We ran DFT (PBEsol) on monoclinic KI5O13 (No. 5) and found that its change of the mean refractive index with pressure is 97.22 10⁻³ per GPa and its largest Brillouin figure n⁷p²/ρv is 3432.1 10⁻⁹ m² s/kg.
When rhombohedral Na3CoH6 (No. 148) is calculated with r2SCAN, of the electrons alone, at long wavelengths, the refractive index is 1.821 and the birefringence is 0.002.
When monoclinic Li2LaO2(OH) (No. 11) is calculated with r2SCAN, of the electrons alone, at long wavelengths, the refractive index is 1.803 and the birefringence is 0.186.
As measured, Tl4PbI6 (Pbam) has a volume of 39.36 Å³/atom (diffraction). When tetragonal Tl4PbI6 (No. 128) is calculated with r2SCAN+rVV10, the volume is 38.5 Å³/atom.
When HfFeSi (Pnma) is calculated with r2SCAN+rVV10, the net magnetic moment is 0.67 μB/atom.
We ran r2SCAN+rVV10 on Be (P63/mmc) and found that its net magnetic moment is 0.00 μB/atom.
As measured, LuAuGe (P63mc) has a resistivity of 90 μΩ cm (polycrystal, 300 K). When hexagonal LuAuGe (No. 186) is calculated with DFT (PBEsol), the phonon-limited resistivity at 300 K is 69.1 μΩ cm.
We ran hybrid DFT (HSE06) on monoclinic ordered Na0.5Li0.5VO3 (No. 15) and found that its computed band gap is 4.72 eV.